cadmium monoxide (CdO), free-standing 2D crystal, in-plane strain: -2.4%, biaxial | rSCAN | electron affinity (EA) 3.6 eV
tetragonal silver indium ditelluride (AgInTe2) (P-4m2, No. 115) | AM05 (remark: doubtful: it includes the strain energy of another functional's geometry) | heat of formation -0.2 eV atom⁻¹; vs expt.: AgInTe2 (I-42d): formation enthalpy -123 kJ/mol
trigonal Si6GeC5 (P31m, No. 157) | PBEsol+D3(BJ) | CBM effective mass 0.34 m₀
niccolite (nickel monoarsenide), at a pressure of 10 GPa | PET-MAD-S 1.6 (machine-learned potential) (remark: without LO-TO splitting) | highest Γ-point phonon frequency 338 1/cm
trigonal VSnSe4 (P-3m1, No. 164) | PBE+D3(BJ) | V/N 22 Å3/atom
orthorhombic Sr2ZrTiO6 (Amm2, No. 38), Amm2 starting geometry | DFT-PBE | heat of formation -3.2 eV atom⁻¹
CsKH2 (R-3m), on the lattice of CsRbH2 | DFT-PBEsol | computed band gap E_g 2.4 eV
rhombohedral HfCrCSi (R3m, No. 160), at a pressure of 6 GPa | PBE+rVV10L | DOS near E_F (about ±0.2 eV) 0.524 states/eV per atom | mean Fermi speed 2.361 10⁵ m/s
trigonal ZrSnS3Se (P3m1, No. 156), (0001) plane strained biaxially by +1.5% | r2SCAN+D3(BJ) | length of lattice vector a 3.751 angstrom | cell parameter along the c axis 11.90 angstrom | density ρ 4.411 g/cm³ | mean NN distance 2.601 angstrom | shortest Sn–X distance (X in the first shell) 2.594 angstrom | maximum first-shell bond length around tin 2.595 angstrom
tetragonal strontium tin oxide (SrSnO3) (P4/mbm, No. 127) | rigid-ion Morse (force field) | V/N 13 Å3/atom; vs expt.: SrSnO3 (Pnma): volume 13.13 Å³/atom (diffraction)
B2 MgSc | DFT (r2SCAN) | V/N 23 Å3/atom
tetragonal SnSi7 (P-4m2, No. 115), in the unit cell of GeSi7 | DFT-PBE | computed band gap E_g 0.1 eV